DFT results

- AuW$_{5}$ (Cmmm): r2SCAN (remark: without LO-TO splitting) highest phonon wavenumber at q = 0 (without LO–TO splitting) 205 cm^-1
- InAl4N5 (Imm2), -3% biaxial strain in the (001) plane, other dimensions held: BLYP+D3 theoretical minimum direct band gap 2.765 eV [experiment: Al0.8In0.2N (alloy, P63mc): band gap = 4.24 eV (film, along c, 300 K, spectroscopic ellipsometry)]
- MgCu2HfTe4 (I-42m): r2SCAN (remark: without LO-TO splitting) highest phonon wavenumber at q = 0 (without LO–TO splitting) 245 cm^-1
- ordered Sn$_{0.4}$Ge$_{0.2}$Si$_{0.4}$ (R$\bar{3}$m), (0001)-plane biaxial strain: -1.6%: PET-MAD-S 1.6 (machine-learned potential) lowest optical-branch frequency at the BZ center (negative for an imaginary mode) 29.31 cm^-1
- TiGe$_{3}$O$_{8}$ (C222): optB88-vdW TiO$_{2}$–GeO$_{2}$ mixing energy (I41/amd endmembers as reference) 10.55 meV atom⁻¹
- Ag2HgGeS4 (I-42m): PET-OMAD-S (machine-learned potential) formation enthalpy -0.24 eV atom⁻¹
- chalcostibite copper antimony disulphide (Pnma), +1.2% [100] uniaxial strain: r2SCAN E$_{strained}$ − E$_{unstrained}$ 0.937 meV atom⁻¹, axial stress under uniaxial loading (tensile positive) 1.183 GPa
- ZnMg$_{2}$O$_{3}$ (I4/mmm), -2.4% [110] uniaxial strain: PBEsol (remark: without LO-TO splitting) highest phonon wavenumber at q = 0 (without LO–TO splitting) 554 cm^-1
- In3AlSb4 (Pm): HISS volume 32.9 Å^3/atom
- SnCdPAs (I2$_{1}$2$_{1}$2$_{1}$), (100)-plane biaxial strain: -2%: N12 (remark: without LO-TO splitting) highest phonon wavenumber at q = 0 (without LO–TO splitting) 335 cm^-1
- Rb$_{2}$SeI$_{4}$ (I4/mmm): LAK volume 46.9 Å^3/atom
- niobium(II) oxide (P$\bar{6}$m2): MACE-MPA-0 (machine-learned potential) lowest optical-branch frequency at the BZ center (negative for an imaginary mode) 229.2 cm^-1
- zinc hexafluorostannate (Fm$\bar{3}$m): LDA theoretical energy gap 3.56 eV
- ordered Ga$_{0.25}$Al$_{0.75}$As$_{0.75}$Sb$_{0.25}$ (Amm2): HISS B$_{0}$ 73 GPa
- SnSe$_{2}$O$_{6}$ (P2$_{1}$/c), (100)-plane biaxial strain: -2.4%: r2SCANh theoretical energy gap 4.88 eV
- Al$_{3}$Pt$_{2}$ (I4/mmm): PBEsol (remark: without LO-TO splitting) highest phonon wavenumber at q = 0 (without LO–TO splitting) 416 cm^-1
- PtCu$_{2}$Ag (P$\bar{6}$m2): LDA (VWN) density of states within about 0.2 eV of the Fermi energy 0.356 states/eV per atom, average band velocity magnitude at E$_{F}$ 8.640 10⁵ m/s
- Ag$_{5}$Sr (F$\bar{4}$3m): r2SCAN+SOC density of states within about 0.2 eV of the Fermi energy 0.446 states/eV per atom
- KAg$_{2}$PSe$_{4}$ (I-42m, tetragonal): HSE06 volume 26.7 Å^3/atom
- ordered Sr$_{0.5}$Ba$_{0.5}$O$_{2}$ (C2/m): DD-r2SCANH theoretical energy gap 5.68 eV
- PtSrSb (P$\bar{6}$m2): PBEsol density of states within about 0.2 eV of the Fermi energy 0.484 states/eV per atom, average band velocity magnitude at E$_{F}$ 6.175 10⁵ m/s, ħω_p (directional average) 4.698 eV, bare in-plane plasma frequency ω$_{p}$,ab 5.298 eV, ħω_p,c 3.175 eV, (ρλ)_avg over directions 16.02 10⁻¹⁶ Ω m²
- GaBi$_{3}$O (Pm$\bar{3}$m): HSE06 density of states within about 0.4 eV of the Fermi energy 0.631 states/eV per atom, maximum zone-centre phonon frequency ω$_{max}$ of the modelled cell 237.4 cm^-1
- Nb$_{2}$MoN$_{3}$ (Cm): PET-OMAD-S (machine-learned potential) lowest optical-branch frequency at the BZ center (negative for an imaginary mode) 211.6 cm^-1
- Sc2NiSb (Amm2): MACE-MPA-0 (machine-learned potential) formation enthalpy -0.67 eV atom⁻¹
- Al$_{4}$BAs$_{5}$ (R3m): HSE06 theoretical minimum direct band gap 1.149 eV
- Sc2Te (P4/nmm): HSE03 (remark: doubtful: it relaxed to a cell whose proportions differ from the given one's by over 8%) density of states within about 0.2 eV of the Fermi energy 0.606 states/eV per atom, G$_{VRH}$ 25.03 GPa, VRH-averaged elastic modulus E 58.03 GPa, c$_{11}$ 105.8 GPa, c$_{12}$ 43.55 GPa, c$_{13}$ 15.93 GPa
- delafossite CuYO$_{2}$ (R$\bar{3}$m), (11$\bar{2}$0)-plane biaxial strain: -1%: vdW-DF3-opt1 volume 15.0 Å^3/atom
- ordered Mg$_{0.5}$Zn$_{0.5}$Se (R$\bar{3}$m): PET-MAD-S 1.6 (machine-learned potential) c$_{44}$ 29.46 GPa, VRH Poisson's ratio 0.307, longitudinal acoustic velocity (polycrystalline average) 4.666 km/s, transverse acoustic velocity v$_{T}$ in polycrystalline form 2.460 km/s, elastic Debye temperature θ$_{D}$ 303.0 K
- Sc$_{2}$SbTe (R$\bar{3}$m), keeping the Sc$_{2}$SbSe lattice: PBEsol intrinsic resistivity at 300 K 18.5 μΩ·cm
- Mg6Se5O (P31m): BLYP direction-averaged hole mass m$_{h}$ (harmonic mean) 0.626 m_0, MgSe–MgO mixing energy (P63mc endmembers as reference) 63.32 meV atom⁻¹
- FrLiHgTeSe (C2221): PET-MAD-S 1.6 (machine-learned potential) transverse acoustic velocity v$_{T}$ in polycrystalline form 1.376 km/s, elastic Debye temperature θ$_{D}$ 142.2 K
- KHBr2 (P63/mmc): LDA (remark: doubtful: it includes the strain energy of another functional's geometry) formation enthalpy -1.24 eV atom⁻¹